compound  symmetry  system  theory  result  observed
rhombohedral TaW$_2$N$_3$  R32  -  MACE-MPA-0 (machine-learned potential)  ΔE$_f$ -0.53 eV atom⁻¹  -
trigonal ScGe$_2$SbS$_5$  P3m1  atomically thin sheet, 1-layer  revTPSS  theoretical E$_{gap}$ 0.85 eV  -
hexagonal CdTe (11-20)  -  9.3 Å thick  RPBE+D3  theoretical E$_g$^dir 1.665 eV  CdTe (P63mc): band gap = 1.47 eV (film, UV-Vis absorption)
rhombohedral MgZnO$_2$ (11-20)  R3m  6.5 Å thick  HSE06@PBE  theoretical E$_{gap}$ 3.70 eV  Mg0.5Zn0.5O (alloy): band gap = 4.5 eV (film, metastable solid solution)
rhombohedral Bi$_2$Te$_3$  R-3m  atomically thin sheet, 1-layer  PBEsol+D3(BJ)  CBM depth below vacuum 4.19 eV  Bi2Te3 (R-3m): electron affinity = 5.2 eV
4H-SnS$_2$  -  atomically thin sheet, number of layers: 2  PBE+D3(BJ)  ionization potential (IP) 6.70 eV  SnS2 (P-3m1): ionisation energy = 6.44 eV (single crystal, 300 K, slight surface contamination, possible band bending, XPS)
trigonal SnSi$_2$Ge  P3m1  -  r2SCAN  atomic volume 24.2 A^3/atom  -
Ag2CuAl2  Immm  -  AM05  atomic volume 15.2 A^3/atom  -